Simulation summary

Within r2SCAN meta-GGA, PtScP (P6̄m2, no. 187) is found to have a plasma energy ħω_p of 4.43 eV, an rms Fermi velocity ⟨v_F²⟩^(1/2) of 5.85 ×10⁵ m/s, a bulk resistivity × electron mean free path of 15.7 ×10⁻¹⁶ Ω m², a smallest principal plasma frequency of 4.26 eV, a max. plasma freq. of 4.75 eV and a ρλ product along the best axis of 12.7 ×10⁻¹⁶ Ω m².

La3MnIn3Ge2 (P-62m) was studied in r2SCAN meta-GGA, where its plasma energy ħω_p equals 1.55 eV, its rms Fermi velocity ⟨v_F²⟩^(1/2) equals 2.62 ×10⁵ m/s, its bulk resistivity × electron mean free path equals 56.8 ×10⁻¹⁶ Ω m², its smallest principal plasma frequency equals 1.53 eV, its max. plasma freq. equals 1.58 eV and its ρλ product along the best axis equals 54.8 ×10⁻¹⁶ Ω m².

Within r2SCAN meta-GGA, InNb₂Ti (P4/mmm, no. 123) is found to have a plasma energy ħω_p of 4.23 eV, an rms Fermi velocity ⟨v_F²⟩^(1/2) of 3.42 ×10⁵ m/s, a bulk resistivity × electron mean free path of 10.5 ×10⁻¹⁶ Ω m², a smallest principal plasma frequency of 3.42 eV, a max. plasma freq. of 4.59 eV and a ρλ product along the best axis of 9.39 ×10⁻¹⁶ Ω m².

Am5Ta2O12 (C2/m) was studied in r2SCAN meta-GGA, where its plasma energy ħω_p equals 0.61 eV, its rms Fermi velocity ⟨v_F²⟩^(1/2) equals 0.76 ×10⁵ m/s, its bulk resistivity × electron mean free path equals 105 ×10⁻¹⁶ Ω m², its smallest principal plasma frequency equals 0.47 eV, its max. plasma freq. equals 0.69 eV and its ρλ product along the best axis equals 80.0 ×10⁻¹⁶ Ω m².

Within r2SCAN meta-GGA, Sn₃Ni₁₂Fe (P4/mmm, no. 123) is found to have a plasma energy ħω_p of 2.37 eV, an rms Fermi velocity ⟨v_F²⟩^(1/2) of 2.43 ×10⁵ m/s, a bulk resistivity × electron mean free path of 27.0 ×10⁻¹⁶ Ω m², a smallest principal plasma frequency of 1.82 eV, a max. plasma freq. of 2.61 eV and a ρλ product along the best axis of 22.5 ×10⁻¹⁶ Ω m².

Rh₃GeBi₂ (Cmc2₁, no. 36) was studied in r2SCAN meta-GGA, where its plasma energy ħω_p equals 2.72 eV, its rms Fermi velocity ⟨v_F²⟩^(1/2) equals 3.27 ×10⁵ m/s, its bulk resistivity × electron mean free path equals 23.6 ×10⁻¹⁶ Ω m², its smallest principal plasma frequency equals 2.44 eV, its max. plasma freq. equals 3.20 eV and its ρλ product along the best axis equals 18.4 ×10⁻¹⁶ Ω m².

Within r²SCAN+rVV10, IrSr₂N (I4̄2d, no. 122) is found to have a plasma energy ħω_p of 4.01 eV, an rms Fermi velocity ⟨v_F²⟩^(1/2) of 5.66 ×10⁵ m/s, a bulk resistivity × electron mean free path of 18.7 ×10⁻¹⁶ Ω m², a smallest principal plasma frequency of 1.67 eV, a max. plasma freq. of 6.54 eV and a ρλ product along the best axis of 7.43 ×10⁻¹⁶ Ω m².

Within r2SCAN meta-GGA, rhodium ditelluride (C2/m, no. 12) is found to have a plasma energy ħω_p of 2.26 eV, an rms Fermi velocity ⟨v_F²⟩^(1/2) of 4.75 ×10⁵ m/s, a bulk resistivity × electron mean free path of 50.0 ×10⁻¹⁶ Ω m², a smallest principal plasma frequency of 1.11 eV, a max. plasma freq. of 2.84 eV and a ρλ product along the best axis of 34.2 ×10⁻¹⁶ Ω m².

Within r2SCAN meta-GGA, Ag₅PdLa₆ (Cmmm, no. 65) is found to have a plasma energy ħω_p of 4.28 eV, an rms Fermi velocity ⟨v_F²⟩^(1/2) of 4.98 ×10⁵ m/s, a bulk resistivity × electron mean free path of 13.9 ×10⁻¹⁶ Ω m², a smallest principal plasma frequency of 3.97 eV, a max. plasma freq. of 4.59 eV and a ρλ product along the best axis of 12.0 ×10⁻¹⁶ Ω m².

Within r2SCAN meta-GGA, ScMgS₂ (R3̄m, no. 166) is found to have a plasma energy ħω_p of 4.01 eV, an rms Fermi velocity ⟨v_F²⟩^(1/2) of 5.06 ×10⁵ m/s, a bulk resistivity × electron mean free path of 16.0 ×10⁻¹⁶ Ω m², a smallest principal plasma frequency of 2.68 eV, a max. plasma freq. of 4.53 eV and a ρλ product along the best axis of 12.6 ×10⁻¹⁶ Ω m².

Within r2SCAN meta-GGA, Sc₄C₂PS (P6̄m2, no. 187) is found to have a plasma energy ħω_p of 3.55 eV, an rms Fermi velocity ⟨v_F²⟩^(1/2) of 7.44 ×10⁵ m/s, a bulk resistivity × electron mean free path of 29.7 ×10⁻¹⁶ Ω m², a smallest principal plasma frequency of 0.37 eV, a max. plasma freq. of 4.34 eV and a ρλ product along the best axis of 20.0 ×10⁻¹⁶ Ω m².

Within r²SCAN+rVV10, Ce₃SrS₆ (P2₁/m, no. 11) is found to have a plasma energy ħω_p of 0.22 eV, an rms Fermi velocity ⟨v_F²⟩^(1/2) of 0.19 ×10⁵ m/s, a bulk resistivity × electron mean free path of 226 ×10⁻¹⁶ Ω m², a smallest principal plasma frequency of 0.04 eV, a max. plasma freq. of 0.37 eV and a ρλ product along the best axis of 78.5 ×10⁻¹⁶ Ω m².

Within r2SCAN meta-GGA, Cu₂Ni₃ (R3̄m, no. 166) is found to have a plasma energy ħω_p of 5.40 eV, an rms Fermi velocity ⟨v_F²⟩^(1/2) of 4.50 ×10⁵ m/s, a bulk resistivity × electron mean free path of 8.11 ×10⁻¹⁶ Ω m², a smallest principal plasma frequency of 4.17 eV, a max. plasma freq. of 5.92 eV and a ρλ product along the best axis of 6.65 ×10⁻¹⁶ Ω m².

Within r2SCAN meta-GGA, Ru₆NbSc₅ (Immm, no. 71) is found to have a plasma energy ħω_p of 5.76 eV, an rms Fermi velocity ⟨v_F²⟩^(1/2) of 6.03 ×10⁵ m/s, a bulk resistivity × electron mean free path of 9.69 ×10⁻¹⁶ Ω m², a smallest principal plasma frequency of 5.40 eV, a max. plasma freq. of 6.27 eV and a ρλ product along the best axis of 8.58 ×10⁻¹⁶ Ω m².

Within r²SCAN+rVV10, VCeKS₄ (P2₁/m, no. 11) is found to have a plasma energy ħω_p of 0.59 eV, an rms Fermi velocity ⟨v_F²⟩^(1/2) of 1.00 ×10⁵ m/s, a bulk resistivity × electron mean free path of 154 ×10⁻¹⁶ Ω m², a smallest principal plasma frequency of 0.31 eV, a max. plasma freq. of 0.74 eV and a ρλ product along the best axis of 98.7 ×10⁻¹⁶ Ω m².

Hf4O (R-3) was studied in r2SCAN meta-GGA, where its plasma energy ħω_p equals 1.58 eV, its rms Fermi velocity ⟨v_F²⟩^(1/2) equals 2.92 ×10⁵ m/s, its bulk resistivity × electron mean free path equals 62.8 ×10⁻¹⁶ Ω m², its smallest principal plasma frequency equals 1.55 eV, its max. plasma freq. equals 1.65 eV and its ρλ product along the best axis equals 52.1 ×10⁻¹⁶ Ω m².

Within r2SCAN meta-GGA, Ag3Zn5 (Cmmm) is found to have a plasma energy ħω_p of 8.89 eV, an rms Fermi velocity ⟨v_F²⟩^(1/2) of 14.3 ×10⁵ m/s, a bulk resistivity × electron mean free path of 9.09 ×10⁻¹⁶ Ω m², a smallest principal plasma frequency of 8.58 eV, a max. plasma freq. of 9.06 eV and a ρλ product along the best axis of 8.75 ×10⁻¹⁶ Ω m².

ordered Hf₂.₅Ti₀.₅In₂ (P4/mmm, no. 123) was studied in r2SCAN meta-GGA, where its plasma energy ħω_p equals 3.98 eV, its rms Fermi velocity ⟨v_F²⟩^(1/2) equals 4.07 ×10⁵ m/s, its bulk resistivity × electron mean free path equals 14.2 ×10⁻¹⁶ Ω m², its smallest principal plasma frequency equals 1.79 eV, its max. plasma freq. equals 4.71 eV and its ρλ product along the best axis equals 10.2 ×10⁻¹⁶ Ω m².

Within r2SCAN meta-GGA, Pt₆Pd₂Ni (C2/m, no. 12) is found to have a plasma energy ħω_p of 4.22 eV, an rms Fermi velocity ⟨v_F²⟩^(1/2) of 2.94 ×10⁵ m/s, a bulk resistivity × electron mean free path of 9.95 ×10⁻¹⁶ Ω m², a smallest principal plasma frequency of 3.90 eV, a max. plasma freq. of 4.56 eV and a ρλ product along the best axis of 8.99 ×10⁻¹⁶ Ω m².

Within r2SCAN meta-GGA, titanium (Cmcm, no. 63) is found to have a plasma energy ħω_p of 3.12 eV, an rms Fermi velocity ⟨v_F²⟩^(1/2) of 2.55 ×10⁵ m/s, a bulk resistivity × electron mean free path of 14.1 ×10⁻¹⁶ Ω m², a smallest principal plasma frequency of 2.94 eV, a max. plasma freq. of 3.25 eV and a ρλ product along the best axis of 12.5 ×10⁻¹⁶ Ω m². Measurements on Ti (P63/mmc) find a plasma energy of 2.52 eV (Drude fit by eye to infrared optical constants).

Al₂ScGe (P4/mmm, no. 123) was studied in r2SCAN meta-GGA, where its plasma energy ħω_p equals 6.36 eV, its rms Fermi velocity ⟨v_F²⟩^(1/2) equals 8.69 ×10⁵ m/s, its bulk resistivity × electron mean free path equals 11.5 ×10⁻¹⁶ Ω m², its smallest principal plasma frequency equals 6.19 eV, its max. plasma freq. equals 6.70 eV and its ρλ product along the best axis equals 10.3 ×10⁻¹⁶ Ω m².

Ga₄Au₃NiCa₂ (P4̄m2, no. 115) was studied in r2SCAN meta-GGA, where its plasma energy ħω_p equals 5.09 eV, its rms Fermi velocity ⟨v_F²⟩^(1/2) equals 6.65 ×10⁵ m/s, its bulk resistivity × electron mean free path equals 13.1 ×10⁻¹⁶ Ω m², its smallest principal plasma frequency equals 2.62 eV, its max. plasma freq. equals 5.95 eV and its ρλ product along the best axis equals 9.63 ×10⁻¹⁶ Ω m².

Within r2SCAN meta-GGA, ordered Ba₀.₅Sr₀.₅Ga₂ (P6/mmm, no. 191) is found to have a plasma energy ħω_p of 3.35 eV, an rms Fermi velocity ⟨v_F²⟩^(1/2) of 4.84 ×10⁵ m/s, a bulk resistivity × electron mean free path of 23.6 ×10⁻¹⁶ Ω m², a smallest principal plasma frequency of 1.78 eV, a max. plasma freq. of 3.91 eV and a ρλ product along the best axis of 17.9 ×10⁻¹⁶ Ω m².

Within r2SCAN meta-GGA, Pt₆Sr₂BP (R3̄m, no. 166) is found to have a plasma energy ħω_p of 3.23 eV, an rms Fermi velocity ⟨v_F²⟩^(1/2) of 4.80 ×10⁵ m/s, a bulk resistivity × electron mean free path of 24.2 ×10⁻¹⁶ Ω m², a smallest principal plasma frequency of 3.20 eV, a max. plasma freq. of 3.24 eV and a ρλ product along the best axis of 23.9 ×10⁻¹⁶ Ω m².